Simulation summary

Measurements on CeO2 (Fm-3m) find a shear modulus of 82.7 GPa (cubic fluorite, ceramic, ultrasonic shear sound speed and XRD density) and a Young's modulus of 200 GPa (ceramic, 297 K). r2SCAN+U predicts that ceria (CeO2) (Fm-3m, No. 225) has a rigidity modulus of 78 GPa and a Young's modulus of elasticity of 206 GPa. r2SCAN+U predicts that MnSb4O12 (P2) has a B0 of 102 GPa. phonons at Γ and the response to a field (r2SCAN) predicts that MgZn3Se4 (I-42m) has a static dielectric constant used in AMSET of 8.7 and an effective polar-optical-phonon (POP) energy of 32 meV. DFT-r2SCAN gives Y2MgSe4 (Fd-3m) a highest principal lattice thermal conductivity (LTC) at 300 K from an r2SCAN phonon BTE calculation of 5.96 W/m-K. DFT-r2SCAN predicts that MoSr3O6 (R-3, No. 148) has a theoretical density of 4.74 g cm⁻³, an energy relative to competing phases of 27 meV per atom and a cohesion energy of 5.65 eV per atom. DFT-r2SCAN gives CdNa (Fd-3m, No. 227) a magnetic moment of 0.0 Bohr magnetons per atom. G0W0@HSE06 with spin-orbit coupling gives BiGeTe3 (P-31m, No. 162) (start: HSE06) a classification margin from one-shot GW of 0.30 eV and a signed inversion gap at the G0W0 level (negative when bands are inverted) of 0.30 eV. DFT-r2SCAN gives a (10-11)-oriented MoTiN2 surface (P6_3/mmc, No. 194) an electron work function of 3.4 eV. DFT-r2SCAN gives CdGaAsS (R3m) a formation energy of -0.6 eV per atom. Experiment gives CdSiP2 (I-42d) a smallest direct gap of 2.71 eV (300 K, reflectance spectra). DFT-HSE06 predicts that CdSiP2 (I-42d) has a computed direct gap Eg^dir of 1.98 eV. DFT-r2SCAN gives SnCdRb2O4 (I-4, No. 82) a cell volume per atom of 19 Å³ per atom. DFT-r2SCAN gives Co4Fe3Si (R-3m, No. 166) a width of the hyperbolic energy window of 0.00 eV, a C*ab of 1, a lightness index L* of 77.8, a CIE a* of -1, a CIELAB yellow-blue coordinate b* of 0.0 and a minimum principal-axis plasma energy ħω_p,min of 5.21 eV. DFT-r2SCAN predicts that TaScGe (I4/mmm, No. 139) has a rigidity modulus of 48 GPa and a Young's modulus of elasticity of 128 GPa. DFT-r2SCAN gives Al3Ni2Y5 (Cmcm, No. 63) a magnetic moment of 0.0 Bohr magnetons per atom. r2SCAN+rVV10 gives DySiO (R-3m, No. 166) a theoretical density of 6.73 g cm⁻³ and an energy relative to competing phases of -9 meV per atom. AMSET without the carriers' screening of phonons (r2SCAN's bands fitted to HSE06's, with spin-orbit coupling) predicts that CdGeN2 (Pna21) has a μn at 900 K from AMSET of 64 cm2/V·s, a maximum n-type power factor at 900 K (AMSET) of 4.7 μW/(cm K²), an AMSET-predicted Seebeck coefficient α at 900 K for 10¹⁹ cm⁻³ electron doping of -219 uV/K, a zT_max (n-type, 900 K, assumed κ_lat) of 0.32, an AMSET-calculated n-type mobility at 900 K along the axis with the second-highest mobility of 65 cm2/V·s and an intrinsic electron–polar-phonon scattering rate at 900 K of 125.6 per ps. DFT-PBEsol gives Zr3ScN (Pm-3m, No. 221) a rigidity modulus of 69 GPa and a Young's modulus of elasticity of 177 GPa. DD-RSH-CAM with spin-orbit coupling predicts that beta-GaNaO2 has a computed DD-RSH-CAM Eg(min. direct) − Eg(fundamental) of 0.00 eV. DFT-r2SCAN predicts that Sc6Sb5S (C2/m, No. 12) has a cell volume per atom of 24 Å³ per atom. G0W0 with spin-orbit coupling gives YBO3 (R-3c) a computed VBM–CBM gap of 8.0 eV. Experimentally, CdTe (F-43m) has a formation enthalpy of -92.5 kJ/mol (single crystal, 298 K). B3LYP predicts that CdTe has a formation energy of -0.7 eV per atom. r2SCANh gives BiZrO4 (P-1) (remark: without LO-TO splitting) a top zone-centre optical mode of 735 cm-1. DFT-r2SCAN predicts that CrTi2B2 (P4/mbm, No. 127) has a magnetic moment of 0.0 Bohr magnetons per atom. DFT-PBEsol predicts that anti-CdI2-type Ti2O has a ρ(300 K) for 8 nm × 8 nm wire of 24.7 μΩ cm.